| Formula | Symmetry | System | Method | Remark | Result | experimental value |
|---|---|---|---|---|---|---|
| TiSiO4 | Cmmm | - | PW91 | - | electron effective mass 0.84 m_e | - |
| AlBN2 | P-6m2, #187 | - | PBE+D3(BJ) | - | lowest optical phonon at the zone centre (negative if imaginary) -48.62 cm⁻¹ | - |
| PtS2 | - | isolated sheet | PBE | - | lattice constant a 3.571 Å; mean distance to the nearest neighbour 2.400 Å; height between the outermost atoms 2.456 Å; shortest distance from Pt to its first shell of neighbours 2.400 Å; longest distance from Pt to its first shell of neighbours 2.400 Å | - |
| RuWCN | P-6m2, #187 | 12 GPa | PBEsol | - | density of states within about 0.2 eV of the Fermi level 0.624 states/eV per atom | - |
| MnFeOS | R3m, #160 | - | WC | - | density of states within about 0.2 eV of the Fermi level 0.865 states/eV per atom; mean Fermi velocity 2.664 10⁵ m/s; spin polarisation near the Fermi level -35.66 %; largest spin moment on one atom 3.588 μB | - |
| CrNbO4 | Cmmm, #65 | ε_[010] = +0.75%, uniaxial | PBE | - | calculated band gap 0.00 eV | unstrained CrNbO4 (alloy, P42/mnm): band gap 2.39 eV (UV-vis diffuse reflectance) |
| Fe2Pd4GeSi | P4/mmm, #123 | - | PBE | not the ground state | density of states within about 0.2 eV of the Fermi level 0.933 states/eV per atom; spin polarisation near the Fermi level -63.36 %; largest spin moment on one atom 2.672 μB | - |
| 6R-CaSi2 | - | - | LDA | - | volume 20.7 Å³/atom | CaSi2 (P-3m1): volume 22.25 Å³/atom (diffraction) |
| ZnSnO2 | P4mm, #99 | - | rev-vdW-DF2 | - | elastic constant C11 92.08 GPa; elastic constant C12 84.68 GPa; elastic constant C13 7.75 GPa; elastic constant C33 17.11 GPa; elastic constant C44 -4.74 GPa | - |
| SnSi3 | R3m, #160 | - | WC | doubtful: the gap is so narrow that the bands may be crossed or inverted | calculated band gap 0.06 eV | - |
| FePt3 | P4/mmm, #123 | - | MACE-MPA-0 (machine-learned potential) | - | formation energy -0.21 eV/atom | FePt3 (Pm-3m): formation enthalpy -82.6 kJ/mol (give or take 0.024) |
| IrPdGe2 | Pmc21 | - | r²SCAN | - | volume 15.9 Å³/atom | - |
| CuPdOSe | Cm | - | PET-OMat-S (machine-learned potential) | - | elastic Debye temperature 258.3 K | - |
| MgGeO2 | P4/nmm | - | vdW-DF-cx | - | electron effective mass 0.45 m_e | - |
| Sc2CoRuO6 | C2/m | - | SevenNet-l3i5 (machine-learned potential) | without LO-TO splitting | highest zone-center phonon 595 cm-1 | - |
| CoAgCu2 | P4/mmm, #123 | 5 GPa | LDA | - | calculated band gap 0.00 eV | - |